The (100) surface plane of CsGaP (Immm) (5.8 Å film) was studied in DFT (LDA) (remark: doubtful: it includes the strain energy of another functional's geometry), where its E_surf equals 0.75 J/m2.
Rb3LiAg2Bi2 (Pm) was studied in DFT-PBEsol, where its mean atomic volume equals 35.2 Å³/atom.
The (110) surface of KNa2P (Fm-3m) (12.7 Å film) was studied in DFT (LDA), where its theoretical E_g equals 0.29 eV.
A neutral Ni_Mn center in Ac2MnNiO6 (C2/m) (40-atom cell, from the pure elements) was studied in DFT-HSE06 (remark: doubtful: it includes the strain energy of another functional's geometry), where its ΔE_f equals 3.25 eV.
Within DFT-r2SCAN, a Pd_Cu center in SrCuTaS4 (P21/m) (1 in 4) is found to have a net spin magnetisation per cell of 1 μ_B and a maximum site-projected spin moment of 0.482 μ_B.
Ta6OsRu (P4/mmm) was studied in DFT-r2SCAN (remark: doubtful: two programs disagree under PBEsol), where its extinction coefficient k at 589 nm equals 3.256 and its extinction coefficient k at 193 nm equals 3.094.
The (001) surface of TlO4Br (Pnma) (11.4 Å film) was studied in DFT-PBEsol, where its E_surf equals 0.09 J/m2.
Within DFT-PBEsol, a neutral V_O center (3-fold site) in H8CdCuO4Cl4 (P-1) (36-atom cell, from the pure elements) is found to have a ΔE_f of 3.92 eV.
The (001) surface plane of VMo11 (Immm) (13.2 Å film) was studied in DFT-PBEsol, where its average DOS within approximately ±0.2 eV of the Fermi level equals 0.714 states/eV per atom.
Within DFT-r2SCAN, the (010) surface plane of TaNi4Ga (C2/m) (7.8 Å film) is found to have a WF of 4.62 eV.
Within DFT-PBEsol, a neutral V_Sb center (8-fold site) in CuZr2Sb3 (P-4m2) (24-atom cell) is found to have a mean outward relaxation of the nearest neighbours around the defect of -0.012 angstrom and a largest atomic shift in the host crystal of 0.059 angstrom.
TiRhCu (I4mm) was studied in PET-OMat-S (machine-learned potential), where its heat of formation equals -0.47 eV per atom.
Sr2Zr3O8 (C2/m) was studied in DFT-r2SCAN, where its incompressibility equals 115 GPa.
The (110) surface plane of Nb5Ru3 (P4/mmm) (11.2 Å film) was studied in DFT-HSE06 (remark: doubtful: it includes the strain energy of another functional's geometry), where its E_surf equals 2.35 J/m2.
The (010) surface of IrF4 (Fdd2) (16.7 Å film) was studied in DFT-r2SCAN, where its theoretical E_g equals 0.29 eV.
Within DFT (LDA), Te substituting for Pb (3-fold site) in Pb3O4 (P42/mbc) (1 in 12) is found to have a theoretical largest energy gap near the Fermi level of 1.009 eV and a theoretical energy gap between occupied and unoccupied states of 1.009 eV. In experiments on undoped Pb3O4 (P42/mbc), the band gap is 2.1 eV (powder, optical).